Simulation summary

Ti4Mn3Rh (space group P4/mmm) was studied in r²SCAN-L, where its density of states within about 0.4 eV of the Fermi level equals 0.913 states/eV per atom.
BaPdAgBiSb (space group P4/nmm, No. 129) (m/n superlattice, m = 1, n = 1) was studied in PBEsol, where its density of states within about 0.4 eV of the Fermi level equals 0.371 states/eV per atom.
PdCuTe₄ (space group P2/m, No. 10) was studied in PBEsol, where its density of states within about 0.4 eV of the Fermi level equals 0.537 states/eV per atom, its shear modulus (Hill average) equals 31.39 GPa, its Young's modulus (Hill average) equals 82.01 GPa, its Poisson's ratio (Hill average) equals 0.306, its longitudinal speed of sound in a polycrystal equals 3.732 km/s and its transverse speed of sound in a polycrystal equals 1.972 km/s.
Within PBEsol, Ca₂AgMg (space group P2₁/m, No. 11) is found to have a density of states within about 0.4 eV of the Fermi level of 0.767 states/eV per atom.
Within BEEF-vdW, MoGeO₂ (space group R-3m, No. 166) is found to have a density of states within about 0.4 eV of the Fermi level of 0.348 states/eV per atom.
Within PBEsol, manganese (space group Im-3m, No. 229) is found to have a density of states within about 0.4 eV of the Fermi level of 2.089 states/eV per atom.
Within r²SCAN, Co₃Ru₃Al₅Ge (space group Cmmm, No. 65) (m/n superlattice, m = 2, n = 2) is found to have a density of states within about 0.4 eV of the Fermi level of 0.497 states/eV per atom, a spin polarisation near the Fermi level of 8.58 % and a largest spin moment on one atom of 0.488 μB.
Within HISS+SOC, Sr₂AlInBi₄ (space group Pmma, No. 51) (m/n superlattice, m = 2, n = 2) (remark: doubtful: the k-mesh, or the interpolation on it, may be too coarse) is found to have a density of states within about 0.4 eV of the Fermi level of 0.413 states/eV per atom.
Within vdW-DF-cx, Ir₂GaSn (space group P-6m2, No. 187) is found to have a density of states within about 0.4 eV of the Fermi level of 0.477 states/eV per atom.
PdPtSe₄ (space group Pca2₁, No. 29) (m/n superlattice, m = 2, n = 2) was studied in TASK, where its density of states within about 0.4 eV of the Fermi level equals 0.573 states/eV per atom.
Pt2Cu3Au3 (space group P2/m) (1 + 1 superlattice) was studied in LDA, where its density of states within about 0.4 eV of the Fermi level equals 0.374 states/eV per atom.
Within MGGAC, vanadium diselenide (space group P-3m1, No. 164) is found to have a density of states within about 0.4 eV of the Fermi level of 0.502 states/eV per atom, a spin polarisation near the Fermi level of 75.33 % and a largest spin moment on one atom of 1.364 μB.
Within r²SCAN, Ba₂ZrNbO₆ (space group Pmma, No. 51) (m/n superlattice, m = 2, n = 2) is found to have a density of states within about 0.4 eV of the Fermi level of 0.162 states/eV per atom.
Within LDA, Zr₈Cu₂AsP (space group P422, No. 89) (m/n superlattice, m = 1, n = 1) is found to have a density of states within about 0.4 eV of the Fermi level of 0.939 states/eV per atom.
Within PBEsol, sodium iron trifluoride (space group Cmcm, No. 63) is found to have a density of states within about 0.4 eV of the Fermi level of 0.538 states/eV per atom, a spin polarisation near the Fermi level of -100 % and a largest spin moment on one atom of 3.558 μB. In the lab, NaFeF3 (Pnma) shows an ordered moment of 4.242 μB (for Fe, powder neutron diffraction).
Pt₂InGaSi₂ (space group P-4m2, No. 115) (m/n superlattice, m = 1, n = 1) was studied in r²SCAN-L, where its density of states within about 0.4 eV of the Fermi level equals 0.335 states/eV per atom.
Within PBEsol+SOC, Sc3Ru2Co (space group P4/mmm) is found to have a density of states within about 0.4 eV of the Fermi level of 0.828 states/eV per atom.
MoWPt₄Pd₄ (space group P2₁/m, No. 11) (m/n superlattice, m = 2, n = 2) was studied in PBEsol, where its density of states within about 0.4 eV of the Fermi level equals 0.778 states/eV per atom.
Within LDA, PdPtB (space group Pmn21) (1 + 1 superlattice) is found to have a density of states within about 0.4 eV of the Fermi level of 0.275 states/eV per atom.
Ti₂Pt₂CuPdAu₂ (space group P-4m2, No. 115) (m/n superlattice, m = 1, n = 1) was studied in LDA, where its density of states within about 0.4 eV of the Fermi level equals 0.626 states/eV per atom.
NbTiWCo (space group P4mm, No. 99) was studied in r²SCAN-L, where its density of states within about 0.4 eV of the Fermi level equals 0.903 states/eV per atom.
Zr₂WSi₂ (space group P4/mbm, No. 127) was studied in LDA, where its density of states within about 0.4 eV of the Fermi level equals 0.392 states/eV per atom.
BaSrNi2Zn2Si4 (space group C222) was studied in r²SCAN+rVV10, where its density of states within about 0.4 eV of the Fermi level equals 0.472 states/eV per atom.
Within AM05, HfIn3 (space group I4/mmm) is found to have a density of states within about 0.4 eV of the Fermi level of 0.328 states/eV per atom.